Calculated properties

[DFT (PBEsol)] B₇P₂As₃Sb₂ (space group R3m), (112̄0) biaxial strain, ε = +2.4% (remark: without LO-TO splitting): highest phonon wavenumber at q = 0 (without LO–TO splitting) = 728 cm⁻¹
[HSE06+BSE] rock-salt BeO: binding energy of the lowest zero-momentum exciton = 0.750 eV, energy of the first bright exciton = 9.754 eV, n(589 nm) with excitonic effects = 1.947; vs lab value: BeO (P63mc): refractive index = 1.716 (powder, fired at 1300 C); BeO (wurtzite, P63mc): exciton binding energy = 175 meV, or 0.175 eV
[DFT (PBEsol)] ZnCs₄Sb₂ (space group R3̄m): m_h* (harmonic average over directions) = 1.100 m_0, Hill shear modulus = 4.69 GPa, VRH-averaged elastic modulus E = 12.34 GPa, elastic stiffness coefficient c11 = 18.36 GPa, elastic stiffness coefficient c12 = 7.76 GPa
[hybrid DFT (HSE06)] Na₂TeO₄ (space group I4/mmm): volume per atom = 13 Å³ per atom; vs lab value: Na2TeO4 (Pbcn): volume = 13.22 Å³/atom (diffraction)